crystal & symmetry & case & functional & remark & result & experimental value \\
\hline
K4NiO4 & C2/m & no spin & PBEsol & - & N(E) within ~0.4 eV of EF 1.193 states/eV per atom; ΔE relative to the ferromagnetic (FM) start 333.6 meV per Ni atom & - \\
Pt3SnS4Se4 & P3m1 & external pressure of 2 GPa & LDA & - & N(E) within ~0.4 eV of EF 0.202 states/eV per atom & - \\
CuCo2VZr2 & P21/m & - & HSE06 & - & N(E) within ~0.4 eV of EF 0.659 states/eV per atom & - \\
SnIn3Pd12 & P4/mmm & in the Ag12In3Sn lattice & LDA & - & N(E) within ~0.4 eV of EF 0.874 states/eV per atom & - \\
Cu9Pd2Pt & P4/mmm & -3% uniaxial strain parallel to [100] & r2SCAN-L & - & N(E) within ~0.4 eV of EF 0.402 states/eV per atom & - \\
CuAg2BaF8 & I-4 & external pressure of 15 GPa & r²SCAN & - & N(E) within ~0.4 eV of EF 0.248 states/eV per atom; DOS spin polarization near EF 20.51 %; largest local spin magnetic moment μ_spin 0.699 Bohr magnetons & - \\
ordered In0.625Ga0.125Al0.25Sb & Cm & (001) in-plane biaxial strain of +3% & TPSS & - & N(E) within ~0.4 eV of EF 0.399 states/eV per atom & - \\
Fe2BaN4O14 & C2/c & - & PBEsol & - & N(E) within ~0.4 eV of EF 0.347 states/eV per atom; DOS spin polarization near EF -27.48 %; largest local spin magnetic moment μ_spin 3.498 Bohr magnetons & - \\
SnNbMo2S8 & Amm2 & uniaxially strained by -2.4% along [001], zero transverse strain & rVV10 & - & N(E) within ~0.4 eV of EF 0.446 states/eV per atom; strain energy Es 4.532 meV/atom; σ (uniaxial, tension positive) -2.977 GPa & - \\
TaCr3Cu2S8 & R-3m & - & r²SCAN & not the ground state & N(E) within ~0.4 eV of EF 0.120 states/eV per atom; DOS spin polarization near EF 20.30 %; isotropic shear modulus μ (Hill approximation) 44.60 GPa; Young's modulus (Voigt–Reuss–Hill average) 116.2 GPa; C11 161.6 GPa; C12 72.24 GPa & - \\
NiSr3Sb2O9 & P-3m1 & - & PBEsol & - & N(E) within ~0.4 eV of EF 0.282 states/eV per atom; DOS spin polarization near EF -53.59 %; largest local spin magnetic moment μ_spin 1.542 Bohr magnetons & - \\
Hf5TiRh8In2 & P2/m & -1.2% biaxial strain in the (100) plane & r²SCAN & - & N(E) within ~0.4 eV of EF 0.672 states/eV per atom; strain energy Es 3.974 meV/atom; half-trace of the in-plane stress tensor (compression negative) -3.121 GPa & - \\
Ga3Ni12Ir & P4/mmm & - & r²SCAN & - & N(E) within ~0.4 eV of EF 0.806 states/eV per atom; DOS spin polarization near EF -38.43 %; largest local spin magnetic moment μ_spin 0.767 Bohr magnetons & - \\
In3AsSb2 & P-3m1 & -0.8% uniaxial strain parallel to [0001] & OFR2 & - & N(E) within ~0.4 eV of EF 0.534 states/eV per atom & - \\
BaCrS2O8 & R-3 & - & r²SCAN & - & N(E) within ~0.4 eV of EF 0.233 states/eV per atom; DOS spin polarization near EF 100 %; largest local spin magnetic moment μ_spin 3.762 Bohr magnetons & - \\
GaAlNp & P63/mmc & - & OFR2 & - & N(E) within ~0.4 eV of EF 1.292 states/eV per atom; DOS spin polarization near EF 20.08 %; largest local spin magnetic moment μ_spin 3.410 Bohr magnetons & - \\
MgHf4TiNi6 & Imm2 & -0.5% biaxial strain in the (001) plane & r²SCAN & - & N(E) within ~0.4 eV of EF 0.702 states/eV per atom; strain energy Es 0.539 meV/atom; half-trace of the in-plane stress tensor (compression negative) -0.988 GPa & - \\
Fe3W2As & P63/mmc & - & GAM & - & N(E) within ~0.4 eV of EF 0.779 states/eV per atom; DOS spin polarization near EF -26.32 %; largest local spin magnetic moment μ_spin 2.333 Bohr magnetons & - \\
ordered In1.25Ga0.25Al0.5NAs & Pm & - & r²SCAN & - & N(E) within ~0.4 eV of EF 0.078 states/eV per atom & - \\
SnNiMn & Cmcm & - & PBEsol & - & N(E) within ~0.4 eV of EF 0.680 states/eV per atom; DOS spin polarization near EF -32.80 %; isotropic shear modulus μ (Hill approximation) 50.16 GPa; Young's modulus (Voigt–Reuss–Hill average) 133.6 GPa; highest zone-center phonon frequency of the computed cell 264.2 cm⁻¹; largest local spin magnetic moment μ_spin 3.180 Bohr magnetons & - \\
SnCd2La5 & I4/mcm & (001) in-plane biaxial strain of -1.2% & HSE06 & - & N(E) within ~0.4 eV of EF 0.989 states/eV per atom; strain energy Es 1.904 meV/atom; half-trace of the in-plane stress tensor (compression negative) -0.730 GPa & - \\
Co & P4132 & (110) in-plane biaxial strain of -3% & HSE06 & - & N(E) within ~0.4 eV of EF 0.329 states/eV per atom; DOS spin polarization near EF -43.67 %; largest local spin magnetic moment μ_spin 2.039 Bohr magnetons & unstrained Co (P63/mmc): ordered moment = 1.72 μB (for Co, 0 K, neutron diffraction) \\
ScLa5Sb6 & C2/m & - & PBEsol & - & N(E) within ~0.4 eV of EF 0.223 states/eV per atom & - \\
GaAgTe2 & Amm2 & -1.6% uniaxial strain parallel to [010] & r²SCAN & - & N(E) within ~0.4 eV of EF 0.236 states/eV per atom; strain energy Es 0.786 meV/atom; σ (uniaxial, tension positive) -0.544 GPa & - \\
Ni2Pd5Si2Ge2 & P3m1 & - & r²SCAN & - & N(E) within ~0.4 eV of EF 0.352 states/eV per atom & - \\
VTe & Cmcm & on the lattice of VSe & vdW-DF-cx & - & N(E) within ~0.4 eV of EF 0.779 states/eV per atom; largest local spin magnetic moment μ_spin 1.523 Bohr magnetons & - \\
Ag12Al5Ga & P-62m & - & HISS & - & N(E) within ~0.4 eV of EF 0.232 states/eV per atom & - \\
NiCr5Nb6 & Immm & -3.6% uniaxial strain parallel to [001] & HSE06 & - & N(E) within ~0.4 eV of EF 0.634 states/eV per atom; strain energy Es 8.630 meV/atom; σ (uniaxial, tension positive) -5.608 GPa & - \\
ZrNbIr10 & C2/m & - & vdW-DF-cx & - & N(E) within ~0.4 eV of EF 0.773 states/eV per atom & - \\
Au4V & C2/m & (100) in-plane biaxial strain of +2% & PBEsol & - & N(E) within ~0.4 eV of EF 0.774 states/eV per atom; largest local spin magnetic moment μ_spin 2.064 Bohr magnetons; strain energy Es 6.542 meV/atom; half-trace of the in-plane stress tensor (compression negative) 2.998 GPa & unstrained Au4V (I4/m): ordered moment = 1 μB (for V, pulsed-field magnetization) \\
Ga8N4As3Sb & P3m1 & - & r²SCAN & - & N(E) within ~0.4 eV of EF 0.142 states/eV per atom & - \\
PdPt2Ca3Sr & R-3m & ordering with R-3m symmetry, 50% of pairs unlike & PBEsol & - & N(E) within ~0.4 eV of EF 0.314 states/eV per atom; energy measured from that of the R3m ordering with an unlike-pair fraction of 50% 0.243 meV/atom & - \\